Task: estimate the r²SCAN+rVV10 result for strontiofluorite (SrF$_2$).
Answer: volume 16.0 Å³/atom
In experiments on SrF2 (Fm-3m), the volume is 15.54 Å³/atom (diffraction).

Q: What does PET-OMat-S (machine-learned potential) give for Zr2Al (I4/mcm)?
A: The volume is 21.0 Å³/atom.

Q: What does DFT (PBEsol) give for tetragonal CuAsS$_2$ (No. 115)?
A: The volume is 18.8 Å³/atom.

Task: estimate the PBE+D3(BJ) result for orthorhombic ReMo$_3$S$_8$ (No. 44) (P = 2 GPa).
Answer: volume 16.6 Å³/atom

Task: estimate the DFT (PBEsol) result for rhombohedral CrTiC$_2$ (No. 166) (biaxial ε$_∥$ = -0.8%, (0001) plane).
Answer: volume 8.8 Å³/atom

Q: What does DFT (PBE) give for tetragonal Re$_4$Ru (No. 139) (P = 3 GPa)?
A: The volume is 14.6 Å³/atom.

Task: estimate the DFT (PBEsol) result for tetragonal SnPbBa$_2$O$_6$ (No. 123).
Answer: volume 15.3 Å³/atom

Task: estimate the SevenNet-l3i5 (machine-learned potential) result for rhombohedral NbLi$_2$PO$_6$ (No. 146).
Answer: volume 10.0 Å³/atom

Q: What does spline MEAM (force field) give for Ti (P6/mmm)?
A: The volume is 17.2 Å³/atom.
In the lab, Ti (P63/mmc) shows a volume of 17.64 Å³/atom (diffraction).

Task: estimate the DFT (PBEsol) result for CaAl2HfO6 (R32).
Answer: volume 9.8 Å³/atom

Q: What does PET-OMAD-S (machine-learned potential) give for tetragonal ordered Ga$_{0.75}$Al$_{0.25}$Sb (No. 115)?
A: The volume is 28.7 Å³/atom.

Task: estimate the DFT (PBEsol) result for monoclinic NiZr$_3$Si$_4$ (No. 6).
Answer: volume 16.4 Å³/atom

Q: What does AM05 give for tetragonal In$_2$Ca$_3$ (No. 127)?
A: The volume is 31.0 Å³/atom.

Q: What does DFT (r2SCAN) give for cubic Co$_2$Sc (No. 227) (remark: doubtful)?
A: The volume is 13.6 Å³/atom.
Measurements on it find a volume of 13.63 Å³/atom (diffraction).

Task: estimate the CHGNet 0.3.0 (machine-learned potential) result for cubic CO$_2$ (No. 198).
Answer: volume 13.1 Å³/atom
As measured, CO2 (Pa-3) has a volume of 14.82 Å³/atom (150 K, diffraction).

Q: What does PW91 give for 2H-SiC (P63mc)?
A: The volume is 10.7 Å³/atom.
Experiment gives SiC (P63mc) a volume of 10.34 Å³/atom (diffraction).